## MgHfPd2 (Fm-3m, No. 225), (111) plane strained biaxially by +2%
HSE06 results
calculated energy band gap: 0.00 eV

## Ag3Cu5 (Cmmm, No. 65)
PBEsol results
calculated energy band gap: 0.00 eV

## 4H-tin disulfide (P63mc, No. 186), shear strain of +3.6% between the [0001] and [1-100] directions
HLE17 results
calculated energy band gap: 1.84 eV
measured: unstrained SnS2 (4-layer polytype, P63mc): band gap 2.22 eV (optical absorption)

## LaYSiSe (R3m, No. 160)
PBEsol results
remark: doubtful
ρ_ab (phonon-limited, 300 K): 46.27 micro-ohm cm
300 K lattice-scattering resistivity along c: 70.69 micro-ohm cm
electron-phonon coupling strength λ: 0.168
electron MFP at 300 K: 10.17 nm